First-principles data

The point defect v_Au^{0} in Pd3Au4Bi (space group I4/mmm, tetragonal) (32-atom cell) was studied in SOGGA, where its average DOS within approximately ±0.4 eV of the Fermi level equals 0.537 states/eV per atom.

Ta4GaAlC2 (space group P-6m2, hexagonal) was studied in DFT-PBEsol, where its wavenumber of the lowest-lying optical phonon at the Brillouin zone centre (negative if imaginary) equals 63.55 1/cm.

Na3TeF (space group Pm-3m, cubic) was studied in PBEsol+D3, where its computed width of the largest electronic gap close to EF equals 2.209 eV and its computed highest occupied to lowest unoccupied eigenvalue gap equals 2.209 eV.

Within DFT-PBEsol, the point defect Si_Al in La5Ag4Al (space group P4/mmm, tetragonal) (1 in 4) is found to have an average DOS within approximately ±0.4 eV of the Fermi level of 0.968 states/eV per atom.

The (100) surface of WNi3 (space group I4/mmm) (8.9 Å film) was studied in DFT (r2SCAN), where its average DOS within approximately ±0.2 eV of the Fermi level equals 0.778 states/eV per atom.

FeZn (space group P4/mmm, tetragonal) was studied in DFT-PBEsol, where its average volume per atom equals 12 Å³/atom.

Within vdW-DF-cx, the point defect Fe_Mo in Ta2Mo (space group C2/m, monoclinic) (1 in 12) (remark: doubtful: it includes the strain energy of another functional's geometry) is found to have a substitutional energy of 0.3 eV.

The point defect N_i^{0} in CaY2SnN (space group P4/mmm, tetragonal) (30-atom cell, from the pure elements) was studied in DFT (r2SCAN), where its defect formation enthalpy ΔHf equals -1.6 eV.

Experiment gives Mo2Ga2C (P63/mmc) a bulk modulus of 139 GPa (synchrotron X-ray diffraction in a diamond anvil cell). Within hybrid DFT (HSE06), Mo2Ga2C (space group P6_3/mmc, hexagonal) is found to have a K0 of 177 GPa.

Within MACE-MPA-0 (machine-learned potential), the (10-10) SrRh2 surface (space group P6_3/mmc, hexagonal) (14.0 Å film) is found to have a specific surface energy of 1.0 J/m².

the (010) SrAu2Sn2 surface (space group P2_1/m, monoclinic) (9.2 Å film) was studied in DFT-PBEsol (remark: doubtful: the cells may differ in a second way, such as a distortion that only some of them made, so their differences needn't come from the stated change), where its work function equals 3.9 eV.

PdAuIn2 (space group P4/mmm) was studied in DFT (r2SCAN), where its average DOS within approximately ±0.2 eV of the Fermi level equals 0.256 states/eV per atom and its mean Fermi velocity ⟨vF⟩ equals 10.22 10⁵ m/s.

Within hybrid DFT (HSE06), the (010) SrGaSb surface (space group Pnma, orthorhombic) (9.7 Å film) (remark: doubtful: it includes the strain energy of another functional's geometry) is found to have a specific surface energy of 0.7 J/m².

the (11-20) CsPbTlBr6 surface (space group P312, trigonal) (15.1 Å film) was studied in DFT (r2SCAN), where its computed minimum direct band gap equals 1.811 eV.

Within SevenNet-0 (machine-learned potential), HfNbTi2C4 (space group Cm) (remark: without LO-TO splitting) is found to have a highest optical phonon frequency at Γ of 669 1/cm.

The point defect Ag_Au in Sr2Pt3AuGe4 (space group P-4m2, tetragonal) (1 in 4) was studied in hybrid DFT (HSE06), where its average DOS within approximately ±0.4 eV of the Fermi level equals 0.349 states/eV per atom.